Relaxed structures from a DFT study of Ba on Ga's site in Ga2O3 (R-3c)

They can include metastable forms and reference structures, such as a clean host or a free molecule. Learned potentials proposed many of the starting structures, and made any amorphous part.

A periodic cell (BaGa31O48, charge -1), relaxed in r2SCAN:
80
Lattice="-4.9855 -8.6352 0 -9.971 0 0 -4.9855 -2.8784 -8.9624" pbc="T T T"
Ga -14.952 -8.637 -8.681
Ga -9.982 -8.525 -8.696
Ga -12.354 -4.362 -8.695
Ga -7.566 -4.389 -8.694
O -8.737 -9.61 -7.851
O -9.17 -6.988 -7.863
O -11.432 -5.835 -7.866
O -9.3 -4.45 -7.863
O -7.246 -2.767 -7.851
O -14.09 -10.016 -7.795
O -11.689 -8.798 -7.832
O -16.578 -8.693 -7.796
O -14.19 -7.201 -7.794
O -6.471 -5.732 -7.831
O -13.914 -4.9 -7.85
O -11.74 -2.742 -7.832
Ba -4.982 -2.883 -7.599
Ga -12.464 -7.22 -7.016
Ga -7.454 -7.193 -7.016
Ga -9.984 -2.864 -7.016
Ga -12.512 -10.088 -6.388
Ga -17.429 -10.026 -6.387
Ga -14.918 -5.802 -6.387
Ga -9.968 -5.76 -6.44
O -15.712 -10.208 -5.56
O -13.217 -8.514 -5.559
O -15.932 -7.198 -5.558
O -10.94 -7.202 -5.604
O -8.232 -5.884 -5.606
O -10.733 -4.198 -5.607
O -10.826 -10.154 -5.499
O -8.217 -8.468 -5.548
O -13.187 -5.926 -5.549
O -5.736 -4.308 -5.5
O -8.5 -2.891 -5.547
O -13.344 -2.821 -5.501
Ga -14.953 -8.639 -4.776
Ga -9.981 -8.638 -4.781
Ga -12.455 -4.31 -4.782
Ga -7.47 -4.334 -4.78
Ga -4.984 -2.881 -4.317
Ga -12.459 -7.191 -4.174
Ga -7.482 -7.201 -4.174
Ga -9.961 -2.887 -4.174
O -9.231 -7.315 -3.37
O -11.684 -5.615 -3.371
O -8.985 -4.344 -3.371
O -3.985 -4.291 -3.376
O -6.702 -3.038 -3.374
O -4.26 -1.309 -3.375
O -11.519 -8.613 -3.303
O -6.488 -8.64 -3.34
O -14.201 -7.33 -3.34
O -6.72 -5.674 -3.303
O -11.663 -2.984 -3.303
O -9.213 -1.304 -3.34
Ga -4.949 -5.736 -2.565
Ga -7.472 -1.482 -2.563
Ga -2.527 -1.424 -2.563
Ga -9.967 -5.759 -2.537
Ga -14.953 -8.64 -1.967
Ga -9.999 -8.629 -1.981
Ga -7.464 -4.351 -1.98
Ga -12.438 -4.295 -1.982
O -8.273 -8.778 -1.204
O -13.426 -5.717 -1.205
O -8.204 -2.787 -1.205
O -10.737 -7.062 -1.13
O -8.455 -5.775 -1.129
O -5.725 -4.453 -1.138
O -10.709 -4.445 -1.131
O -3.251 -2.742 -1.135
O -5.97 -1.451 -1.136
O -13.253 -8.749 -1.032
O -5.736 -7.116 -1.031
O -10.912 -1.42 -1.03
Ga -7.552 -7.228 -0.282
Ga -12.445 -7.114 -0.283
Ga -9.902 -2.937 -0.281
Ga -4.982 -2.881 -0.311

A periodic cell (BaGa31O48, charge +1, atomic moments summing to 1.8 μB), relaxed in r2SCAN with forces of up to 0.14 eV/Å left:
80
Lattice="-4.9855 -8.6352 0 -9.971 0 0 -4.9855 -2.8784 -8.9624" pbc="T T T"
Ga -14.955 -8.642 -8.714
Ga -10 -8.505 -8.723
Ga -12.338 -4.364 -8.72
Ga -7.573 -4.406 -8.722
O -9.18 -7.006 -7.864
O -11.441 -5.82 -7.866
O -9.277 -4.45 -7.864
O -7.234 -2.724 -7.852
O -14.046 -10.044 -7.798
O -8.721 -9.632 -7.847
O -11.691 -8.797 -7.834
O -16.621 -8.713 -7.794
O -14.198 -7.168 -7.793
O -6.472 -5.73 -7.832
O -13.95 -4.91 -7.846
O -11.744 -2.74 -7.831
Ba -4.978 -2.89 -7.564
Ga -12.441 -7.216 -6.999
Ga -7.474 -7.167 -6.997
Ga -9.995 -2.894 -6.996
Ga -9.969 -5.761 -6.432
Ga -12.514 -10.05 -6.332
Ga -17.392 -10.04 -6.329
Ga -14.947 -5.825 -6.337
O -15.68 -10.207 -5.566
O -13.23 -8.492 -5.562
O -8.217 -8.479 -5.557
O -15.944 -7.221 -5.562
O -10.943 -7.2 -5.602
O -13.197 -5.923 -5.559
O -8.233 -5.887 -5.603
O -10.728 -4.198 -5.603
O -8.488 -2.886 -5.56
O -10.805 -10.159 -5.519
O -5.739 -4.29 -5.52
O -13.353 -2.834 -5.516
Ga -9.975 -8.63 -4.776
Ga -12.45 -4.322 -4.776
Ga -7.477 -4.333 -4.776
Ga -14.952 -8.639 -4.745
Ga -4.983 -2.88 -4.28
Ga -12.459 -7.187 -4.168
Ga -7.484 -7.203 -4.166
Ga -9.956 -2.889 -4.168
O -9.227 -7.32 -3.365
O -11.691 -5.615 -3.366
O -8.981 -4.337 -3.369
O -3.984 -4.297 -3.381
O -6.706 -3.035 -3.38
O -4.256 -1.306 -3.379
O -11.516 -8.614 -3.307
O -6.487 -8.64 -3.334
O -14.2 -7.332 -3.332
O -6.72 -5.67 -3.309
O -11.664 -2.986 -3.309
O -9.213 -1.305 -3.333
Ga -9.966 -5.757 -2.563
Ga -4.951 -5.736 -2.576
Ga -7.469 -1.481 -2.574
Ga -2.527 -1.427 -2.576
Ga -14.953 -8.64 -1.97
Ga -9.983 -8.636 -1.985
Ga -12.452 -4.306 -1.986
Ga -7.467 -4.335 -1.986
O -8.258 -8.773 -1.184
O -13.429 -5.733 -1.183
O -8.215 -2.778 -1.186
O -10.718 -7.065 -1.121
O -8.464 -5.755 -1.125
O -10.723 -4.459 -1.125
O -5.727 -4.447 -1.15
O -3.253 -2.746 -1.147
O -5.966 -1.449 -1.143
O -13.269 -8.766 -1.01
O -5.714 -7.115 -1.015
O -10.92 -1.4 -1.011
Ga -12.432 -7.164 -0.343
Ga -7.519 -7.187 -0.349
Ga -9.95 -2.926 -0.338
Ga -4.981 -2.88 -0.32

A periodic cell (BaGa31O48, charge +3), relaxed in r2SCAN with forces of up to 0.31 eV/Å left:
80
Lattice="-4.9855 -8.6352 0 -9.971 0 0 -4.9855 -2.8784 -8.9624" pbc="T T T"
Ga -7.636 -4.436 -8.783
Ga -14.931 -8.567 -8.663
Ga -9.981 -8.543 -8.719
Ga -12.228 -4.252 -8.683
O -8.736 -9.794 -7.882
O -16.608 -8.633 -7.852
O -9.173 -7.032 -7.876
O -11.465 -5.801 -7.868
O -9.286 -4.478 -7.866
O -7.321 -2.755 -7.853
O -11.57 -2.631 -7.926
O -14.018 -10.004 -7.77
O -11.693 -8.817 -7.833
O -14.2 -6.91 -7.809
O -6.412 -5.63 -7.836
Ba -5.197 -2.881 -7.72
Ga -12.447 -7.213 -7.008
Ga -7.456 -7.136 -7.007
O -13.397 -4.145 -6.963
Ga -9.934 -2.896 -6.976
Ga -17.308 -9.974 -6.52
Ga -9.975 -5.788 -6.428
Ga -12.515 -10.028 -6.284
Ga -14.967 -5.817 -6.238
O -13.241 -3.132 -5.896
O -15.707 -10.22 -5.57
O -13.269 -8.479 -5.579
O -8.209 -8.538 -5.611
O -15.966 -7.231 -5.562
O -10.955 -7.229 -5.611
O -8.239 -5.913 -5.613
O -10.707 -4.228 -5.589
O -10.786 -10.206 -5.541
O -13.205 -5.964 -5.517
O -5.788 -4.268 -5.513
O -8.489 -2.883 -5.546
Ga -9.957 -8.665 -4.82
Ga -14.983 -8.654 -4.744
Ga -12.374 -4.43 -4.686
Ga -7.533 -4.362 -4.745
Ga -12.463 -7.251 -4.156
Ga -7.502 -7.224 -4.177
Ga -9.97 -2.892 -4.167
Ga -5.13 -2.916 -4.223
O -4.241 -1.381 -3.476
O -9.236 -7.353 -3.388
O -4.015 -4.292 -3.431
O -11.715 -3.013 -3.369
O -11.52 -8.657 -3.317
O -6.507 -8.656 -3.348
O -14.218 -7.334 -3.33
O -11.72 -5.673 -3.33
O -6.761 -5.672 -3.312
O -9.016 -4.329 -3.32
O -6.796 -3.034 -3.318
O -9.234 -1.316 -3.318
Ga -9.976 -5.79 -2.556
Ga -4.997 -5.735 -2.587
Ga -2.552 -1.443 -2.622
Ga -7.509 -1.455 -2.519
Ga -14.972 -8.629 -2
Ga -9.992 -8.638 -2.008
Ga -12.492 -4.324 -1.98
Ga -7.504 -4.294 -1.937
O -8.267 -8.783 -1.207
O -10.682 -7.052 -1.151
O -13.472 -5.742 -1.186
O -3.282 -2.765 -1.181
O -5.951 -1.459 -1.173
O -8.495 -5.697 -1.085
O -10.77 -4.475 -1.148
O -5.757 -4.463 -1.149
O -13.278 -8.761 -0.982
O -5.759 -7.127 -1.026
O -8.255 -2.692 -1.017
O -10.931 -1.41 -1.03
Ga -7.57 -7.16 -0.384
Ga -12.396 -7.122 -0.391
Ga -10.029 -2.973 -0.401
Ga -5.012 -2.91 -0.331

A periodic cell (BaGa31O48, atomic moments summing to 0.9 μB), relaxed in r2SCAN with forces of up to 0.27 eV/Å left:
80
Lattice="-4.9855 -8.6352 0 -9.971 0 0 -4.9855 -2.8784 -8.9624" pbc="T T T"
Ga -14.963 -8.641 -8.694
Ga -9.989 -8.519 -8.694
Ga -12.311 -4.364 -8.728
Ga -7.569 -4.367 -8.701
O -9.173 -6.983 -7.865
O -11.43 -5.824 -7.864
O -9.286 -4.43 -7.863
O -7.199 -2.715 -7.861
O -14.074 -10.015 -7.804
O -8.774 -9.629 -7.836
O -11.701 -8.776 -7.842
O -16.606 -8.701 -7.803
O -14.192 -7.163 -7.791
O -6.459 -5.718 -7.832
O -13.893 -4.952 -7.838
O -11.749 -2.745 -7.837
Ba -4.948 -2.96 -7.568
Ga -12.443 -7.216 -6.998
Ga -7.467 -7.182 -7.01
Ga -9.991 -2.857 -7.005
Ga -12.502 -10.069 -6.383
Ga -17.433 -10.026 -6.37
Ga -9.962 -5.753 -6.432
Ga -14.95 -5.836 -6.327
O -15.711 -10.208 -5.565
O -13.223 -8.508 -5.563
O -8.22 -8.467 -5.553
O -15.945 -7.229 -5.555
O -10.939 -7.196 -5.601
O -13.194 -5.925 -5.554
O -8.229 -5.883 -5.605
O -10.728 -4.196 -5.605
O -8.491 -2.883 -5.562
O -10.802 -10.164 -5.535
O -5.739 -4.316 -5.496
O -13.342 -2.833 -5.504
Ga -14.951 -8.653 -4.756
Ga -9.978 -8.641 -4.788
Ga -12.45 -4.315 -4.773
Ga -7.476 -4.329 -4.777
Ga -4.982 -2.882 -4.302
Ga -12.459 -7.192 -4.171
Ga -7.487 -7.205 -4.167
Ga -9.962 -2.889 -4.178
O -9.231 -7.319 -3.365
O -11.692 -5.618 -3.369
O -8.986 -4.336 -3.367
O -3.99 -4.296 -3.372
O -6.706 -3.033 -3.379
O -4.258 -1.31 -3.378
O -11.515 -8.622 -3.322
O -6.49 -8.643 -3.332
O -14.2 -7.331 -3.336
O -6.723 -5.675 -3.307
O -11.663 -2.986 -3.305
O -9.216 -1.309 -3.334
Ga -9.97 -5.76 -2.552
Ga -4.957 -5.738 -2.559
Ga -7.47 -1.479 -2.576
Ga -2.529 -1.429 -2.569
Ga -14.954 -8.631 -1.966
Ga -9.989 -8.628 -1.986
Ga -12.454 -4.302 -1.984
Ga -7.464 -4.342 -1.982
O -8.263 -8.77 -1.19
O -13.433 -5.722 -1.187
O -8.213 -2.78 -1.187
O -5.954 -1.457 -1.155
O -10.737 -7.066 -1.129
O -8.47 -5.755 -1.129
O -10.726 -4.461 -1.131
O -5.729 -4.445 -1.141
O -3.24 -2.74 -1.137
O -13.251 -8.762 -1.023
O -5.731 -7.106 -1.03
O -10.909 -1.41 -1.017
Ga -7.543 -7.195 -0.31
Ga -12.451 -7.123 -0.291
Ga -9.944 -2.946 -0.332
Ga -4.967 -2.883 -0.318

A periodic cell (BaGa31O48, charge +2, atomic moments summing to 0.9 μB), relaxed in r2SCAN with forces of up to 0.34 eV/Å left:
80
Lattice="-4.9855 -8.6352 0 -9.971 0 0 -4.9855 -2.8784 -8.9624" pbc="T T T"
Ga -7.638 -4.418 -8.775
Ga -14.922 -8.544 -8.656
Ga -9.969 -8.547 -8.701
Ga -12.224 -4.244 -8.669
O -8.733 -9.747 -7.906
O -9.167 -7.012 -7.877
O -11.458 -5.813 -7.875
O -9.298 -4.466 -7.87
O -7.361 -2.735 -7.865
O -11.561 -2.614 -7.938
O -14.036 -9.975 -7.777
O -11.693 -8.806 -7.824
O -16.576 -8.61 -7.844
O -14.189 -6.888 -7.797
O -6.418 -5.623 -7.839
Ba -5.16 -2.936 -7.734
Ga -12.44 -7.211 -6.988
Ga -7.449 -7.129 -7.014
O -13.325 -4.233 -6.973
Ga -9.934 -2.875 -6.989
Ga -17.334 -9.965 -6.556
Ga -9.972 -5.784 -6.441
Ga -12.506 -10.04 -6.305
Ga -14.94 -5.816 -6.22
O -13.237 -3.159 -5.934
O -15.73 -10.222 -5.577
O -13.261 -8.508 -5.567
O -8.206 -8.529 -5.599
O -15.96 -7.224 -5.555
O -10.941 -7.232 -5.61
O -8.237 -5.911 -5.616
O -10.705 -4.233 -5.591
O -10.788 -10.222 -5.535
O -13.206 -6.022 -5.458
O -5.783 -4.281 -5.49
O -8.495 -2.885 -5.545
Ga -14.987 -8.664 -4.753
Ga -9.957 -8.675 -4.826
Ga -12.385 -4.443 -4.714
Ga -7.532 -4.367 -4.743
Ga -7.501 -7.226 -4.177
Ga -9.983 -2.897 -4.177
Ga -5.128 -2.922 -4.229
Ga -12.471 -7.259 -4.138
O -4.245 -1.384 -3.478
O -9.238 -7.352 -3.386
O -4.014 -4.293 -3.431
O -11.724 -3.013 -3.375
O -11.519 -8.664 -3.311
O -6.509 -8.657 -3.349
O -14.23 -7.353 -3.316
O -11.712 -5.663 -3.339
O -6.766 -5.676 -3.3
O -9.015 -4.333 -3.325
O -6.797 -3.033 -3.311
O -9.243 -1.325 -3.321
Ga -4.994 -5.739 -2.581
Ga -2.555 -1.44 -2.621
Ga -9.98 -5.789 -2.549
Ga -7.524 -1.452 -2.505
Ga -14.975 -8.63 -1.997
Ga -10.012 -8.626 -2
Ga -12.488 -4.311 -1.995
Ga -7.504 -4.294 -1.934
O -8.283 -8.778 -1.22
O -10.704 -7.038 -1.159
O -13.474 -5.719 -1.213
O -10.764 -4.46 -1.151
O -3.281 -2.754 -1.175
O -5.954 -1.465 -1.164
O -8.494 -5.699 -1.08
O -5.757 -4.467 -1.144
O -13.265 -8.759 -0.999
O -5.762 -7.131 -1.025
O -8.261 -2.697 -1.017
O -10.939 -1.409 -1.042
Ga -7.564 -7.164 -0.365
Ga -12.421 -7.097 -0.377
Ga -10.035 -2.959 -0.389
Ga -5.008 -2.917 -0.322

A periodic cell (BaGa75O114, charge -1), relaxed in r2SCAN with forces of up to 0.11 eV/Å left:
190
Lattice="7.4783 10.0743 4.4812 12.4638 -1.4392 -4.4812 -4.9855 11.5135 -4.4812" pbc="T T T"
O 8.508 8.029 -7.857
O 5.19 10.205 -7.857
O 8.734 11.989 -7.857
Ba 7.481 10.074 -7.593
Ga 7.501 7.156 -6.38
Ga 4.938 11.513 -6.379
Ga 9.993 11.553 -6.38
O 9.229 4.419 -5.581
O 6.488 5.734 -5.588
O 11.489 5.756 -5.611
O 9.242 7.027 -5.558
O 4.221 7.061 -5.601
O 1.732 8.76 -5.611
O 11.715 8.761 -5.601
O 3.957 10.069 -5.558
O 1.704 11.385 -5.581
O 11.73 11.388 -5.588
O 4.214 13.101 -5.589
O 9.233 13.126 -5.558
O 6.496 14.401 -5.601
O 11.499 14.419 -5.581
O 9.212 15.707 -5.612
O 6.718 8.654 -5.494
O 9.087 10.127 -5.494
O 6.626 11.442 -5.494
Ga 7.489 4.316 -4.774
Ga 12.472 4.359 -4.782
Ga 0.03 8.606 -4.782
Ga 4.985 8.622 -4.76
Ga 9.981 8.641 -4.761
Ga 2.485 12.943 -4.774
Ga 7.467 12.959 -4.761
Ga 12.459 12.963 -4.774
Ga 9.93 17.258 -4.782
Ga 7.477 10.074 -4.298
Ga 12.448 1.56 -4.212
Ga 4.988 5.75 -4.187
Ga 9.97 5.754 -4.18
Ga -2.381 10.028 -4.212
Ga 2.49 10.076 -4.18
Ga 12.467 10.08 -4.187
Ga 4.977 14.393 -4.187
Ga 9.972 14.393 -4.18
Ga 12.365 18.635 -4.212
O 8.229 3.03 -3.359
O 13.233 3.103 -3.374
O 5.966 4.313 -3.36
O 10.947 4.317 -3.362
O 3.251 5.63 -3.369
O 8.228 5.636 -3.355
O 13.218 5.66 -3.372
O 0.784 7.31 -3.372
O 10.729 7.324 -3.355
O -1.438 8.575 -3.374
O 3.47 8.634 -3.355
O 13.44 8.636 -3.369
O 0.757 9.948 -3.362
O 3.259 11.643 -3.355
O 13.223 11.646 -3.36
O 1.001 12.945 -3.359
O 10.946 12.943 -3.355
O 13.202 14.248 -3.359
O 3.244 14.264 -3.36
O 8.234 14.265 -3.355
O 5.742 15.957 -3.369
O 10.729 15.958 -3.362
O 8.43 17.253 -3.372
O 10.636 18.545 -3.374
O 8.308 0.116 -3.309
O 10.732 1.297 -3.349
O 5.719 7.297 -3.318
O 8.466 8.651 -3.346
O 5.75 9.93 -3.346
O 10.762 9.94 -3.318
O -1.751 11.645 -3.349
O 8.216 11.642 -3.346
O 5.952 12.986 -3.318
O -1.562 14.335 -3.309
O 15.687 15.773 -3.308
O 13.452 17.282 -3.349
Ga 4.97 2.895 -2.531
Ga 9.969 2.874 -2.532
Ga 14.974 2.874 -2.549
Ga -2.507 7.182 -2.549
Ga 2.504 7.198 -2.536
Ga 7.477 7.216 -2.549
Ga 12.455 7.205 -2.536
Ga -0.003 11.517 -2.532
Ga 5.002 11.504 -2.549
Ga 9.953 11.503 -2.549
Ga 14.949 11.493 -2.531
Ga 2.513 15.835 -2.531
Ga 7.473 15.82 -2.536
Ga 12.468 15.832 -2.532
Ga 9.965 20.168 -2.549
Ga 4.975 0.01 -1.951
Ga 2.508 4.347 -1.974
Ga 12.461 4.324 -1.954
Ga 0.006 8.634 -1.953
Ga 14.922 8.634 -1.974
Ga 17.445 12.939 -1.951
Ga 5.002 17.241 -1.974
Ga 0.013 17.274 -1.951
Ga 9.965 17.265 -1.953
Ga 7.478 4.332 -1.949
Ga 4.993 8.64 -1.948
Ga 9.962 8.64 -1.948
Ga 2.504 12.945 -1.949
Ga 7.477 12.943 -1.948
Ga 12.45 12.946 -1.949
O 1.524 2.921 -1.204
O 16.649 8.495 -1.204
O 4.259 18.807 -1.204
O 4.238 1.583 -1.117
O 6.504 2.882 -1.12
O -0.75 4.205 -1.127
O 4.24 4.209 -1.137
O 9.212 4.193 -1.125
O 1.745 5.902 -1.129
O 6.724 5.896 -1.116
O 11.702 5.885 -1.132
O 16.674 5.883 -1.127
O 4.007 7.206 -1.114
O 8.988 7.202 -1.117
O 13.957 7.196 -1.129
O 1.737 8.51 -1.132
O 6.723 8.505 -1.108
O 11.696 8.503 -1.114
O 4.234 10.202 -1.117
O 9.213 10.206 -1.108
O 14.175 10.203 -1.137
O 1.517 11.512 -1.124
O 6.495 11.512 -1.108
O 11.472 11.511 -1.116
O 16.451 11.515 -1.117
O 4.236 12.816 -1.116
O 9.21 12.819 -1.117
O 14.192 12.827 -1.12
O 1.736 14.513 -1.12
O 6.729 14.513 -1.114
O 11.703 14.517 -1.125
O 4.016 15.811 -1.137
O 8.993 15.828 -1.132
O 1.743 17.125 -1.117
O 6.73 17.125 -1.129
O 6.508 20.135 -1.127
Ga 2.53 1.529 -0.286
Ga 4.988 5.772 -0.298
Ga 9.97 5.761 -0.308
Ga 2.495 10.073 -0.308
Ga 7.477 10.074 -0.306
Ga 12.448 10.069 -0.298
Ga 17.351 10.063 -0.287
Ga 4.996 14.381 -0.298
Ga 9.967 14.39 -0.308
Ga 2.551 18.632 -0.286
Ga 5.057 2.909 0.296
Ga 2.492 7.196 0.289
Ga 7.48 7.194 0.291
Ga 12.463 7.196 0.289
Ga 4.982 11.512 0.291
Ga 9.97 11.517 0.291
Ga 14.893 11.561 0.296
Ga 2.482 15.753 0.296
Ga 7.478 15.831 0.289
O 5.782 4.487 1.113
O 3.487 5.769 1.118
O 8.464 5.752 1.103
O 5.75 7.093 1.141
O 10.736 7.06 1.094
O 3.238 8.759 1.094
O 8.23 8.769 1.127
O 13.2 8.772 1.118
O 5.971 10.075 1.127
O 10.923 10.069 1.141
O 3.241 11.382 1.104
O 8.231 11.379 1.127
O 13.164 11.4 1.113
O 5.759 13.062 1.141
O 10.728 13.09 1.103
O 3.487 14.336 1.113
O 8.458 14.404 1.094
O 5.744 15.683 1.118
Ga 9.964 8.607 1.935
Ga 4.963 8.654 1.935
Ga 7.505 12.962 1.934
Ga 7.478 10.074 2.512
O 6.53 8.65 3.445
O 9.185 9.966 3.445
O 6.717 11.607 3.445

A periodic cell (BaGa75O114, atomic moments summing to 0.9 μB), relaxed in r2SCAN with forces of up to 0.12 eV/Å left:
190
Lattice="7.4783 10.0743 4.4812 12.4638 -1.4392 -4.4812 -4.9855 11.5135 -4.4812" pbc="T T T"
O 8.52 7.999 -7.853
O 5.265 10.238 -7.865
O 8.685 11.947 -7.848
Ba 7.514 9.99 -7.57
Ga 4.945 11.528 -6.381
Ga 9.992 11.554 -6.368
Ga 7.472 7.117 -6.317
O 9.223 4.428 -5.582
O 6.476 5.705 -5.582
O 11.489 5.765 -5.608
O 9.234 7.036 -5.558
O 4.228 7.059 -5.607
O 1.744 8.76 -5.613
O 11.716 8.763 -5.603
O 3.973 10.073 -5.57
O 1.71 11.385 -5.584
O 11.73 11.388 -5.594
O 4.213 13.104 -5.591
O 9.229 13.124 -5.565
O 6.495 14.402 -5.603
O 11.494 14.413 -5.587
O 9.211 15.709 -5.611
O 6.721 8.648 -5.49
O 9.083 10.119 -5.498
O 6.653 11.426 -5.53
Ga 7.487 4.3 -4.757
Ga 12.475 4.364 -4.779
Ga 0.047 8.595 -4.784
Ga 4.979 8.623 -4.753
Ga 2.485 12.945 -4.773
Ga 7.468 12.96 -4.764
Ga 12.459 12.964 -4.774
Ga 9.929 17.262 -4.785
Ga 9.991 8.642 -4.748
Ga -2.332 10.031 -4.252
Ga 7.481 10.073 -4.276
Ga 12.438 1.562 -4.213
Ga 4.979 5.745 -4.179
Ga 9.966 5.759 -4.168
Ga 2.495 10.079 -4.181
Ga 12.469 10.082 -4.185
Ga 4.981 14.394 -4.189
Ga 9.97 14.395 -4.183
Ga 12.365 18.647 -4.219
O 10.722 1.311 -3.356
O 8.224 3.023 -3.355
O 13.229 3.098 -3.373
O 5.962 4.313 -3.353
O 10.946 4.323 -3.362
O 3.245 5.63 -3.366
O 8.223 5.635 -3.354
O 13.217 5.662 -3.371
O 0.782 7.313 -3.373
O 10.728 7.328 -3.353
O -1.446 8.581 -3.375
O 3.472 8.635 -3.357
O 13.442 8.64 -3.366
O 0.756 9.949 -3.368
O 5.751 9.934 -3.351
O -1.759 11.637 -3.352
O 3.257 11.645 -3.356
O 8.22 11.645 -3.352
O 13.221 11.652 -3.362
O 0.994 12.948 -3.358
O 10.95 12.95 -3.358
O 3.247 14.262 -3.36
O 8.233 14.267 -3.357
O 13.215 14.261 -3.36
O 5.74 15.959 -3.366
O 10.73 15.964 -3.369
O 8.438 17.259 -3.371
O 10.658 18.56 -3.371
O 8.33 0.094 -3.322
O 5.719 7.296 -3.321
O 8.466 8.649 -3.343
O 10.761 9.943 -3.32
O 5.955 12.975 -3.335
O -1.605 14.318 -3.321
O 15.707 15.829 -3.306
O 13.471 17.291 -3.349
Ga 4.968 2.894 -2.529
Ga 9.966 2.883 -2.533
Ga 14.964 2.88 -2.546
Ga -2.478 7.179 -2.52
Ga 2.504 7.2 -2.533
Ga 7.474 7.215 -2.544
Ga 12.457 7.209 -2.533
Ga -0.003 11.518 -2.531
Ga 5.001 11.505 -2.547
Ga 9.956 11.507 -2.548
Ga 14.946 11.501 -2.533
Ga 2.51 15.828 -2.542
Ga 7.476 15.822 -2.538
Ga 12.46 15.831 -2.535
Ga 9.961 20.168 -2.541
Ga 4.982 0.012 -1.959
Ga 2.505 4.345 -1.969
Ga 12.46 4.328 -1.952
Ga 0.013 8.641 -1.954
Ga 14.928 8.639 -1.968
Ga 7.477 12.946 -1.951
Ga 17.446 12.947 -1.951
Ga 5.001 17.245 -1.972
Ga -0.003 17.269 -1.961
Ga 9.97 17.264 -1.955
Ga 7.473 4.33 -1.941
Ga 4.992 8.64 -1.945
Ga 9.961 8.642 -1.941
Ga 2.502 12.944 -1.948
Ga 12.449 12.95 -1.947
O 1.519 2.92 -1.191
O 16.659 8.497 -1.187
O 4.25 18.813 -1.188
O 4.232 1.577 -1.118
O 6.499 2.881 -1.116
O -0.751 4.212 -1.127
O 4.235 4.204 -1.131
O 9.21 4.195 -1.123
O 1.744 5.904 -1.129
O 6.721 5.895 -1.11
O 11.703 5.887 -1.129
O 16.679 5.886 -1.125
O 4.007 7.207 -1.112
O 8.986 7.202 -1.114
O 13.961 7.201 -1.127
O 1.74 8.514 -1.133
O 6.721 8.506 -1.106
O 11.697 8.504 -1.112
O 4.235 10.205 -1.117
O 9.213 10.207 -1.107
O 14.179 10.207 -1.136
O 1.515 11.514 -1.123
O 6.494 11.516 -1.109
O 11.473 11.512 -1.116
O 16.449 11.524 -1.123
O 4.234 12.822 -1.115
O 9.208 12.819 -1.119
O 14.189 12.824 -1.118
O 1.736 14.515 -1.122
O 6.725 14.516 -1.117
O 11.698 14.519 -1.126
O 4.009 15.821 -1.128
O 8.993 15.83 -1.134
O 1.731 17.116 -1.121
O 6.729 17.126 -1.13
O 6.525 20.123 -1.145
Ga 2.519 1.524 -0.292
Ga 4.983 5.77 -0.301
Ga 9.97 5.76 -0.308
Ga 2.495 10.077 -0.306
Ga 7.476 10.078 -0.311
Ga 12.45 10.071 -0.302
Ga 17.365 10.084 -0.304
Ga 4.995 14.387 -0.3
Ga 9.963 14.389 -0.308
Ga 2.51 18.632 -0.34
Ga 5.044 2.903 0.295
Ga 2.489 7.201 0.289
Ga 7.477 7.193 0.289
Ga 12.463 7.197 0.29
Ga 4.981 11.517 0.291
Ga 9.972 11.519 0.288
Ga 14.896 11.551 0.296
Ga 2.485 15.765 0.285
Ga 7.48 15.829 0.287
O 5.77 4.479 1.115
O 3.482 5.77 1.118
O 8.459 5.754 1.111
O 5.75 7.092 1.148
O 10.733 7.058 1.1
O 3.236 8.765 1.099
O 8.226 8.769 1.131
O 13.204 8.772 1.116
O 5.97 10.077 1.131
O 10.924 10.072 1.141
O 3.243 11.388 1.108
O 8.232 11.381 1.131
O 13.169 11.398 1.116
O 5.755 13.067 1.143
O 10.725 13.09 1.106
O 3.482 14.361 1.118
O 8.459 14.404 1.097
O 5.746 15.688 1.12
Ga 9.963 8.61 1.917
Ga 4.959 8.655 1.928
Ga 7.502 12.966 1.934
Ga 7.478 10.084 2.504
O 6.723 11.61 3.445
O 6.534 8.661 3.453
O 9.184 9.953 3.452
